First-principles data

Crystal	Space group	Method	Remark	Result	measured
NaAlH₄	P4₂/nmc, #137	MACE-MPA-0 (machine-learned potential)	-	formation energy per atom -0.14 eV/atom	NaAlH4 (I41/a): formation enthalpy = -116 kJ/mol
Ag₃Ga	Pm3̄m, #221	r2SCAN meta-GGA	-	DOS near E_F (about ±0.2 eV) 0.300 states/eV per atom; average v_F 12.00 10⁵ m/s	-
Ti₂Mo₄Co₇	R3m, #160	DFT (PBE)	doubtful: it includes the strain energy of another functional's geometry	formation energy per atom -0.14 eV/atom	-
PbTi₂GeO₆	P4mm, #99	DFT (PBEsol)	-	atomic volume 12.9 Å³ per atom	-